DFT results

indium gallium nitride InGaN2 (Pna2_1)
functional: DFT-PBEsol
formation energy: -0.31 eV per atom

InGa5P3As3 (Pm)
functional: DFT-PBE
remark: doubtful: it includes the strain energy of another functional's geometry
formation energy: -0.33 eV per atom

CaHfAg2Sn4 intermetallic (P4/mmm)
functional: DFT-PBEsol
formation energy: -0.30 eV per atom

indium yttrium aluminum nitride In2YAl3N6 (Cm)
functional: DFT (LDA)
formation energy: -1.17 eV per atom

calcium cadmium silicide Ca2Cd3Si (R-3m)
functional: DFT-PBE
formation energy: -0.24 eV per atom

hafnium zirconium nitride HfZrN2 (P-6m2)
functional: PET-OMAD-S (machine-learned potential)
formation energy: -1.93 eV per atom

Pb2ScTaO6 (P4/mmm)
functional: MACE-MPA-0 (machine-learned potential)
formation energy: -2.48 eV per atom

lithium strontium tantalum selenide Li2SrTa2Se7 (I4/mmm)
functional: DFT-PBEsol
remark: doubtful: it includes the strain energy of another functional's geometry
formation energy: -0.87 eV per atom

GeSb2Se4, sheet
functional: r2SCAN+rVV10
formation energy: -0.19 eV per atom

ScCo2 intermetallic (Fd-3m)
functional: SevenNet-l3i5 (machine-learned potential)
formation energy: -0.39 eV per atom
measured: formation enthalpy -97.49 kJ/mol (powder, direct synthesis calorimetry)

TaMoGeSi3 (Amm2)
functional: BLYP
formation energy: -0.01 eV per atom

magnesium zinc oxide Mg3ZnO4 (P4/mmm)
functional: RPBE
formation energy: -2.39 eV per atom

barium strontium platinum oxide BaSrPt2O6 (P-6m2)
functional: LAK
remark: doubtful: it includes the strain energy of another functional's geometry
formation energy: -1.72 eV per atom

Ta2NbW3 intermetallic (Cmmm)
functional: DFT-r2SCAN
formation energy: -0.05 eV per atom

titanium niobium nitride TiNb2N3 (I4/mmm)
functional: DFT-PBEsol
formation energy: -1.46 eV per atom

ZnTiCS (R3m)
functional: SevenNet-l3i5 (machine-learned potential)
formation energy: -0.10 eV per atom